Calculated properties

We ran DFT-PBEsol on BiIn₂O₈Sb [Immm, no. 71] and found that its shear modulus (Hill average) is 64.36 GPa, its Young's modulus (Hill average) is 170.3 GPa, its Poisson's ratio (Hill average) is 0.323, its longitudinal speed of sound in a polycrystal is 5.779 km/s, its transverse speed of sound in a polycrystal is 2.954 km/s and its elastic Debye temperature is 420.0 K. In the lab, Si (Fd-3m) shows a shear modulus of 66.6 GPa (isotropic aggregate from single-crystal elastic constants), a Young's modulus of 169 GPa (single crystal, bulk crystal), a C11 of 165.8 GPa (diamond cubic, single crystal, 298 K, p-type, 410 ohm cm), a C12 of 63.9 GPa (diamond cubic, single crystal, 300 K, picosecond acoustics phonon imaging), a C44 of 79.5 GPa (cubic, single crystal, 298 K, picosecond acoustics) and a Poisson's ratio of 0.22 (polycrystal, polysilicon). When Si (silicon) is calculated with Tersoff (force field), the shear modulus (Hill average) is 51.68 GPa, the Young's modulus (Hill average) is 131.8 GPa, the elastic constant C11 is 142.5 GPa, the elastic constant C12 is 75.40 GPa, the elastic constant C44 is 69.02 GPa and the Poisson's ratio (Hill average) is 0.275. We ran DFT-PBEsol on Al₆AsP₃Sb₂ [P3m1, no. 156] and found that its shear modulus (Hill average) is 37.25 GPa, its Young's modulus (Hill average) is 94.88 GPa, its elastic constant C11 is 125.7 GPa, its elastic constant C12 is 43.82 GPa and its elastic constant C13 is 37.53 GPa. When Ag₂As₂AuK₃ [P1, no. 1] is calculated with PET-OMat-S (machine-learned potential), the shear modulus (Hill average) is 8.70 GPa, the Young's modulus (Hill average) is 23.03 GPa, the highest zone-centre vibration of the computed cell is 223.6 cm⁻¹, the energy relative to the C2/m order is 1.216 meV/atom, the Poisson's ratio (Hill average) is 0.324 and the longitudinal speed of sound in a polycrystal is 2.618 km/s. We ran DFT-PBEsol on YIn3N4 [Pm-3m] (on the lattice of ScIn3N4) and found that its shear modulus (Hill average) is 125.9 GPa, its Young's modulus (Hill average) is 319.0 GPa, its elastic constant C11 is 402.0 GPa, its elastic constant C12 is 141.4 GPa, its elastic constant C44 is 123.0 GPa and its Poisson's ratio (Hill average) is 0.267. We ran PET-OMAD-S (machine-learned potential) on TiAu6Sn [C2/m] and found that its shear modulus (Hill average) is 19.36 GPa, its Young's modulus (Hill average) is 55.29 GPa, its Poisson's ratio (Hill average) is 0.428, its longitudinal speed of sound in a polycrystal is 3.099 km/s, its transverse speed of sound in a polycrystal is 1.101 km/s and its elastic Debye temperature is 143.4 K. When Cs2NaBi [P63/mmc] is calculated with DFT-PBEsol, the shear modulus (Hill average) is 6.88 GPa, the Young's modulus (Hill average) is 17.01 GPa, the elastic constant C11 is 22.14 GPa, the elastic constant C12 is 7.48 GPa and the elastic constant C13 is 6.10 GPa. We ran PET-MAD-S 1.6+D3(BJ) (machine-learned potential) on CdCs₄Ge₂Mg [C2/m, no. 12] (in the Cs₄MgCdPb₂ lattice) and found that its shear modulus (Hill average) is 3.30 GPa, its Young's modulus (Hill average) is 8.05 GPa, its Poisson's ratio (Hill average) is 0.221, its longitudinal speed of sound in a polycrystal is 1.617 km/s, its transverse speed of sound in a polycrystal is 0.967 km/s and its elastic Debye temperature is 87.72 K. When Al₃As₃InSb [Amm2, no. 38] is calculated with SevenNet-l3i5 (machine-learned potential), the shear modulus (Hill average) is 24.52 GPa, the Young's modulus (Hill average) is 64.45 GPa, the Poisson's ratio (Hill average) is 0.314, the Vickers hardness (empirical estimate) is 3.702 GPa, the longitudinal speed of sound in a polycrystal is 4.655 km/s and the transverse speed of sound in a polycrystal is 2.422 km/s. We ran PET-OMat-S (machine-learned potential) on Ba2Mg2Sb3 [C2/m] and found that its shear modulus (Hill average) is 19.76 GPa, its Young's modulus (Hill average) is 49.26 GPa, its Poisson's ratio (Hill average) is 0.246, its longitudinal speed of sound in a polycrystal is 3.552 km/s, its transverse speed of sound in a polycrystal is 2.061 km/s and its elastic Debye temperature is 207.9 K. We ran r2SCAN+D3(BJ) on I₂OS [P2₁/m, no. 11] and found that its shear modulus (Hill average) is 7.12 GPa, its Young's modulus (Hill average) is 17.13 GPa and its Poisson's ratio (Hill average) is 0.203. When CoNb₃ [P4/mmm, no. 123] is calculated with MACE-MPA-0 (machine-learned potential), the shear modulus (Hill average) is 54.10 GPa, the Young's modulus (Hill average) is 148.7 GPa, the elastic constant C11 is 276.1 GPa, the elastic constant C12 is 167.8 GPa, the elastic constant C13 is 155.4 GPa and the elastic constant C33 is 270.4 GPa. When BiOF (bismuth oxyfluoride) [R3̄m, no. 166] (in the HoOF lattice) is calculated with DFT-r2SCAN, the shear modulus (Hill average) is 41.07 GPa, the Young's modulus (Hill average) is 116.4 GPa, the elastic constant C11 is 291.1 GPa, the elastic constant C12 is 203.2 GPa and the elastic constant C13 is 201.4 GPa. When PtSTe [F4̄3m, no. 216] is calculated with DFT-r2SCAN, the shear modulus (Hill average) is 25.18 GPa, the Young's modulus (Hill average) is 64.80 GPa, the elastic constant C11 is 74.30 GPa, the elastic constant C12 is 38.88 GPa and the elastic constant C44 is 31.87 GPa. We ran rev-vdW-DF2 on Cl₂Sr₂Te [P3̄m1, no. 164] (in the Ca₂TeCl₂ lattice) and found that its shear modulus (Hill average) is 19.93 GPa, its Young's modulus (Hill average) is 54.04 GPa, its elastic constant C11 is 81.32 GPa, its elastic constant C12 is 55.51 GPa and its elastic constant C13 is 52.80 GPa. We ran DFT-PBEsol on tetragonal zirconium oxysulfide [P4/nmm, no. 129] and found that its shear modulus (Hill average) is 96.55 GPa, its Young's modulus (Hill average) is 246.3 GPa, its elastic constant C11 is 293.7 GPa, its elastic constant C12 is 137.7 GPa and its elastic constant C13 is 117.5 GPa. When VCrPt6 [P-6m2] is calculated with DFT-PBEsol, the shear modulus (Hill average) is 86.30 GPa, the Young's modulus (Hill average) is 233.7 GPa, the elastic constant C11 is 410.7 GPa, the elastic constant C12 is 186.8 GPa, the elastic constant C13 is 204.9 GPa and the elastic constant C33 is 390.6 GPa. We ran DFT-PBEsol on CaN₂Sn [Pmmn, no. 59] and found that its shear modulus (Hill average) is 46.85 GPa, its Young's modulus (Hill average) is 121.5 GPa, its Poisson's ratio (Hill average) is 0.297, its longitudinal speed of sound in a polycrystal is 5.632 km/s and its transverse speed of sound in a polycrystal is 3.025 km/s. We ran PET-OMat-S (machine-learned potential) on CoMn₂Ni₃Pt₂ [Amm2, no. 38] and found that its shear modulus (Hill average) is 85.03 GPa, its Young's modulus (Hill average) is 215.7 GPa, its Poisson's ratio (Hill average) is 0.269, its longitudinal speed of sound in a polycrystal is 4.714 km/s, its transverse speed of sound in a polycrystal is 2.651 km/s and its elastic Debye temperature is 377.3 K. We ran PET-OMat-S (machine-learned potential) on Ta2MnIr2NiZn2 [P-4m2] and found that its shear modulus (Hill average) is 70.13 GPa, its Young's modulus (Hill average) is 189.8 GPa, its elastic constant C11 is 334.1 GPa, its elastic constant C12 is 121.5 GPa, its elastic constant C13 is 192.9 GPa and its elastic constant C33 is 261.4 GPa. When Fe4Pt3Pd [C2/m] is calculated with PET-OMat-S (machine-learned potential), the shear modulus (Hill average) is 135.9 GPa, the Young's modulus (Hill average) is 337.2 GPa, the Poisson's ratio (Hill average) is 0.240, the longitudinal speed of sound in a polycrystal is 5.209 km/s, the transverse speed of sound in a polycrystal is 3.045 km/s and the elastic Debye temperature is 428.0 K. We ran SevenNet-l3i5 (machine-learned potential) on HfNi₄Zr [F4̄3m, no. 216] and found that its shear modulus (Hill average) is 51.96 GPa, its Young's modulus (Hill average) is 142.0 GPa, its elastic constant C11 is 232.1 GPa, its elastic constant C12 is 150.4 GPa, its elastic constant C44 is 61.08 GPa and its Poisson's ratio (Hill average) is 0.367. We ran MACE-MPA-0 (machine-learned potential) on MnNiSi4 [P4/mmm] and found that its shear modulus (Hill average) is 78.13 GPa, its Young's modulus (Hill average) is 201.7 GPa, its elastic constant C11 is 221.9 GPa, its elastic constant C12 is 115.7 GPa, its elastic constant C13 is 119.5 GPa and its elastic constant C33 is 313.9 GPa. When Ag₂BaCa₂Ga₂ [R3̄m, no. 166] is calculated with PET-OMat-S (machine-learned potential), the shear modulus (Hill average) is 14.03 GPa, the Young's modulus (Hill average) is 36.57 GPa, the elastic constant C11 is 61.25 GPa, the elastic constant C12 is 34.87 GPa, the elastic constant C13 is 17.64 GPa and the elastic constant C33 is 34.98 GPa. We ran PET-OMat-S (machine-learned potential) on CoMn₅Pt₆ [Cmmm, no. 65] and found that its shear modulus (Hill average) is 73.17 GPa, its Young's modulus (Hill average) is 188.3 GPa, its Poisson's ratio (Hill average) is 0.287, its longitudinal speed of sound in a polycrystal is 4.149 km/s, its transverse speed of sound in a polycrystal is 2.267 km/s and its elastic Debye temperature is 307.8 K. When Zr3Pd [Pm-3n] is calculated with SevenNet-0 (machine-learned potential), the shear modulus (Hill average) is 15.12 GPa, the Young's modulus (Hill average) is 43.51 GPa, the elastic constant C11 is 145.0 GPa, the elastic constant C12 is 105.5 GPa, the elastic constant C44 is 12.63 GPa and the Poisson's ratio (Hill average) is 0.439. When SrAuIn [Pnma] is calculated with SevenNet-l3i5 (machine-learned potential), the shear modulus (Hill average) is 9.49 GPa, the Young's modulus (Hill average) is 26.54 GPa, the Poisson's ratio (Hill average) is 0.398, the longitudinal speed of sound in a polycrystal is 2.629 km/s, the transverse speed of sound in a polycrystal is 1.081 km/s and the elastic Debye temperature is 121.1 K. We ran DFT-PBEsol on Hg₃S₆Te₂Zn₅ [P3m1, no. 156] and found that its shear modulus (Hill average) is 21.78 GPa, its Young's modulus (Hill average) is 58.42 GPa, its elastic constant C11 is 88.16 GPa, its elastic constant C12 is 48.05 GPa, its elastic constant C13 is 41.53 GPa and its elastic constant C33 is 114.7 GPa. When LaPbRu [P4/nmm, no. 129] is calculated with PET-MAD-S 1.6 (machine-learned potential), the shear modulus (Hill average) is 24.24 GPa, the Young's modulus (Hill average) is 64.41 GPa, the elastic constant C11 is 98.77 GPa, the elastic constant C12 is 76.21 GPa, the elastic constant C13 is 30.88 GPa and the elastic constant C33 is 98.52 GPa. We ran MACE-MPA-0 (machine-learned potential) on Cd₅Mg₂Te₇ [R3m, no. 160] and found that its shear modulus (Hill average) is 11.78 GPa, its Young's modulus (Hill average) is 31.54 GPa, its elastic constant C11 is 52.34 GPa, its elastic constant C12 is 24.84 GPa, its elastic constant C13 is 20.95 GPa and its elastic constant C33 is 55.51 GPa. When La₃N₃Ni [P4/mmm, no. 123] is calculated with MACE-MPA-0 (machine-learned potential), the shear modulus (Hill average) is 39.76 GPa, the Young's modulus (Hill average) is 106.2 GPa, the elastic constant C11 is 191.1 GPa, the elastic constant C12 is 66.05 GPa, the elastic constant C13 is 66.92 GPa and the elastic constant C33 is 190.6 GPa. We ran PET-OMat-S (machine-learned potential) on Fe₃Ni₂Pd₂Pt [Amm2, no. 38] and found that its shear modulus (Hill average) is 70.43 GPa, its Young's modulus (Hill average) is 184.0 GPa, its Poisson's ratio (Hill average) is 0.306, its longitudinal speed of sound in a polycrystal is 4.801 km/s, its transverse speed of sound in a polycrystal is 2.538 km/s and its elastic Debye temperature is 357.8 K.